| crystal | space group | case | measured | functional | average volume per atom [Å³/atom] |
|---|---|---|---|---|---|
| CaEuSi2N4 | I-4 | - | - | DFT-r2SCAN | 12.5 |
| Eu2Zn2P3 | C2/m | - | volume 21.38 Å³/atom (200 K, diffraction) | DFT-PBE | 20.8 |
| Ca3PbSe4 | Pm-3m | - | - | DFT-r2SCAN | 27.1 |
| LaAlF6 | R-3m | - | - | DFT-PBEsol | 11.4 |
| MnInO3 | R3 | - | - | r2SCAN+U | 11.4 |
| KLi2GdAs2 | P-3m1 | - | - | DFT-r2SCAN | 23.2 |
| NaAgTe | F-43m | - | - | HSEsol | 26.3 |
| Ba3CeS7 | Imm2 | - | - | r2SCAN+rVV10 | 27.6 |
| K3Na2Lu7O13 | Pmn21 | - | - | r2SCANh | 14.2 |
| Cs3TaTe4 | R3c | - | - | DFT-r2SCAN | 49.0 |
| KSbSe2 | P-1 | - | volume 30.48 Å³/atom (diffraction) | HSEsol | 30.4 |
| MoO3 | Cmcm | no spin | MoO3 (Pnma): volume 12.68 Å³/atom (diffraction) | r2SCAN+rVV10 | 14.1 |
| wurtzite ZnTe | P6_3mc | - | volume 27.59 Å³/atom (diffraction) | r2SCAN+rVV10 | 28.1 |
| Na4NiTaO6 | C2 | - | - | r2SCAN+U | 11.2 |
| LaBiS3 | Pnma | - | - | DFT-PBE | 25.5 |
| K2AuPSe4 | P2_1/m | - | - | r2SCAN+rVV10 | 28.5 |